Calculated properties

| crystal | symmetry | case | functional | remark | result | experiment |
|---|---|---|---|---|---|---|
| ScAl3O6 | R3 | - | DFT (PBEsol) | - | electron effective mass 2.37 m_0 | - |
| ZrTi3O8 | C222 | +0.8% biaxial strain in the (010) plane | DFT (r2SCAN) | - | electron effective mass 0.70 m_0 | - |
| MnCoPtNi | Pmm2, orthorhombic | +1% equibiaxial strain in (100), other strain components zero | TPSS | - | density of electronic states g(E) within roughly 0.2 eV on either side of the Fermi level 0.813 states/eV per atom; mean magnitude of the group velocity on the Fermi surface 3.009 10⁵ m/s; spin polarisation of the electronic states near the Fermi level -32.28 %; largest local magnetic moment (spin contribution) 3.354 μB | - |
| CrTiVN3 | P-3m1, trigonal | - | PET-OMat-S (machine-learned potential) | without LO-TO splitting | highest optical phonon frequency at Γ 581 cm⁻¹ | - |
| Si2CGe | Pm | - | DFT (PBEsol) | - | E_f 0.71 eV per atom | - |
| cubic indium(III) nitride | - | - | DFT (PBEsol) | - | mean atomic volume 15.5 Å³/atom | InN (P63mc): volume 15.39 Å³/atom (diffraction) |
| CoZnO2 | Cm, monoclinic | - | rigid-ion Morse (force field) | - | lowest q = 0 optical phonon frequency ν_opt (minus sign if imaginary) 95.65 cm⁻¹ | - |
| Zr3N2 | R-3m, rhombohedral | - | DFT (PBE) | - | crystal density 6.851 g/cm³; mean nearest-neighbour distance 2.294 Å; a-axis lattice constant 3.272 Å; c-axis length 23.65 Å; average distance from the Zr site to its first coordination shell 2.299 Å | - |
| nickel monoaluminide | R-3m, rhombohedral | under uniaxial strain of +1.6% in the [1-100] direction | LAK | - | density of electronic states g(E) within roughly 0.2 eV on either side of the Fermi level 0.377 states/eV per atom; mean magnitude of the group velocity on the Fermi surface 6.607 10⁵ m/s | - |
| cesium hexabromoselenate(IV) | Fm-3m, cubic | +1% equibiaxial strain in (001), other strain components zero | HSE06@PBE | - | calculated bandgap energy 2.62 eV | - |
| NiAs-type molybdenum mononitride | P63/mmc, hexagonal | - | vdW-DF-cx | - | density of electronic states g(E) within roughly 0.2 eV on either side of the Fermi level 0.490 states/eV per atom; mean magnitude of the group velocity on the Fermi surface 6.823 10⁵ m/s | - |
| NbW2Ge3Si3 | I4mm, tetragonal | (100)-plane biaxial strain: +2% | PET-OMAD-S (machine-learned potential) | - | mean atomic volume 14.8 Å³/atom | - |
| HfZrS4 | P-3m1, trigonal | at 2 GPa | PBE+D3(BJ) | doubtful | static dielectric constant κ 33.8 | - |
| Mg2HgSeTe2 | I-4m2, tetragonal | (001)-plane biaxial strain: +2.4% | DFT (PBE) | - | calculated minimum direct band gap 0.689 eV | - |
| molybdenum(IV) sulfide | - | two-dimensional crystal, under an in-plane biaxial strain of +1% | DFT (PBE) | - | mean nearest-neighbour distance 2.423 Å; height difference Δz between the highest and lowest atoms 3.448 Å; minimum first-shell coordination distance d_min of Mo 2.394 Å; longest Mo bond length in the first coordination shell 2.792 Å | - |
| Co3PdGeSi3 | Pm, monoclinic | - | revPBE | - | density of electronic states g(E) within roughly 0.2 eV on either side of the Fermi level 0.442 states/eV per atom | - |
| L12 FeNi3 | - | under uniaxial strain of +1.5% in the [111] direction | DFT (PBEsol) | - | a-axis lattice constant 3.498 Å; crystal density 9.003 g/cm³; mean nearest-neighbour distance 2.458 Å; minimum first-shell coordination distance d_min of Ni 2.458 Å; longest Ni bond length in the first coordination shell 2.488 Å; mean transverse normal strain -0.318 % | unstrained FeNi3 (ordered Cu3Au type, Pm-3m): a = 3.552 Å |
| antifluorite potassium chloroplatinate | Fm-3m, cubic | - | DFT (PBEsol) | - | crystal density 3.524 g/cm³; mean nearest-neighbour distance 2.564 Å; a-axis lattice constant 9.712 Å; average K-site bond length (12 nearest neighbors) 3.436 Å | density 3.5 g/cm³ (cubic, 298 K), a = 9.75 Å (cubic) |
| AlGaN2 | P3m1, trigonal | (11-20)-plane biaxial strain: -3% | r2SCAN+rVV10 | - | lowest q = 0 optical phonon frequency ν_opt (minus sign if imaginary) 186.9 cm⁻¹ | - |
| titania | Pnma, orthorhombic | - | DFT (PBEsol) | - | a-axis lattice constant 5.912 Å; b lattice parameter 3.719 Å; c-axis length 9.030 Å; crystal density 2.672 g/cm³; mean nearest-neighbour distance 1.825 Å; minimum first-shell coordination distance d_min of O 1.771 Å | TiO2 (phase not stated): density 4.17 g/cm³ |
| LiFePO4 | R-3 | +4.5% biaxial strain in the (0001) plane | LDA+U | not the ground state | magnetization M 0.00 Bohr magnetons per atom | unstrained LiFePO4 (orthorhombic olivine, Pnma): saturation moment per atom 0.6286 μB (single crystal, in a saturating field, 5 K, pulsed-field magnetization) |
| MgCdSSe | R3m, rhombohedral | - | DFT (PBEsol) | - | E_f -0.92 eV per atom | - |
| HfSe2 | - | sheet | DFT (LDA) | without LO-TO splitting | highest optical phonon frequency at Γ 228 cm⁻¹ | - |
| Cd5Zn2S7 | R3m, rhombohedral | - | DFT (LDA) | - | E_f -0.72 eV per atom | - |
| Pu2C3-type diyttrium tricarbide | - | (001)-plane biaxial strain: +2.25% | DFT (r2SCAN) | - | density of electronic states g(E) within roughly 0.4 eV on either side of the Fermi level 0.336 states/eV per atom; strain energy E_s 11.68 meV atom⁻¹; mean in-plane stress σ_∥ (positive = tensile) 5.755 GPa | - |
| Sn3GeS8 | - | two-dimensional crystal, uniaxial ε = +1% along the shortest lattice translation | DFT (PBE) | doubtful | hole effective mass m_h* harmonically averaged over directions 0.445 m_0 | - |
| hafnium orthosilicate | F-43m, cubic | (001)-plane biaxial strain: -1.5% | DFT (PBEsol) | - | strain energy E_s 2.198 meV atom⁻¹; mean in-plane stress σ_∥ (positive = tensile) -1.023 GPa | - |
| Sn2NbTiO6 | I4mm, tetragonal | (001)-plane biaxial strain: +3% | PET-MAD-S 1.6 (machine-learned potential) | - | strain energy E_s 7.413 meV atom⁻¹; mean in-plane stress σ_∥ (positive = tensile) 3.887 GPa | - |
| NaAg4Sb2 | R-3m, rhombohedral | - | DFT (PBE) | - | density of electronic states g(E) within roughly 0.2 eV on either side of the Fermi level 0.292 states/eV per atom | - |
| SnGeSeTe | - | two-dimensional crystal, +1.6% uniaxial strain along the shortest lattice vector, other dimensions fixed | HSE06@PBE | - | calculated bandgap energy 0.98 eV | - |
| ZrSSe | - | two-dimensional crystal, in the TiSSe lattice | DFT (PBEsol) | - | density of electronic states g(E) within roughly 0.2 eV on either side of the Fermi level 0.275 states/eV per atom | - |
| ZnSn3O4 | P4mm | - | PBE+D3(BJ) | - | mean atomic volume 17.2 Å³/atom | - |